Computed values

According to r²SCAN+D3(BJ)-ATM, GaSe (space group R-3m) (on the lattice of GaS) has a theoretical smallest direct gap of 2.245 eV. In experiments on unstrained GaSe (phase not stated), the smallest direct gap is 2.13 eV (single crystal, 10 K, direct, at zone centre, n=1 exciton energy plus binding energy, excitonic reflection spectrum).

According to DFT (r2SCAN), Al₃Sc₄N₇ (space group R3m) (remark: without LO-TO splitting) has a highest zone-center phonon of 762 cm⁻¹.

According to DFT (r2SCAN), PdLa₂Mg₂ (space group I4/mmm) has a density of states within about 0.2 eV of the Fermi level of 0.818 states/eV per atom.

At the DFT (r2SCAN) level, NiFe₅ (space group P4/mmm) (remark: not the ground state; without LO-TO splitting) shows a highest zone-center phonon of 292 cm⁻¹.

According to MACE-MPA-0 (machine-learned potential), V₁₀ScZr (space group C2/m) has a formation energy of 0.16 eV per atom.

At the DFT (LDA) level, MgRh (space group R3̄m) shows a volume of 14.1 Å³ per atom. As measured, MgRh (Pm-3m) has a volume of 14.88 Å³/atom (diffraction).

At the hybrid DFT (HSE06) level, LaY2In (space group P4/mmm) (remark: doubtful: it includes the strain energy of another functional's geometry) shows a formation energy of -0.31 eV per atom.

At the optPBE-vdW level, In₂Zn₂MgO₆ (space group R3m) shows an electron effective mass of 0.22 electron masses.

According to DFT-PBEsol, SnInCuBa (space group R3m) has an elastic constant C13 of 31.70 GPa, an elastic constant C33 of 58.76 GPa, an elastic constant C44 of 26.14 GPa, a Drude plasma energy (mean over directions) of 3.326 eV, a Drude plasma energy (in the basal plane) of 3.783 eV and a Drude plasma energy (along c) of 2.139 eV.

According to rVV10, SnTeSe₄ (space group C2/m) has a bulk modulus of 33 GPa.

According to r²SCAN+rVV10, Pt₃TiS₆Te₂ (space group P3m1) has a theoretical band gap of 0.00 eV.

At the DFT-PBEsol level, Y6SnGeC2 (space group Fm-3m) shows a density of states within about 0.4 eV of the Fermi level of 0.410 states/eV per atom, a shear modulus (Hill average) of 66.79 GPa, a Young's modulus (Hill average) of 160.1 GPa, a highest zone-centre vibration of the computed cell of 500.3 cm⁻¹, an energy of mixing from Y3SnC and Y3GeC in the Pm-3m structure of 3.486 meV/atom and a Poisson's ratio (Hill average) of 0.199.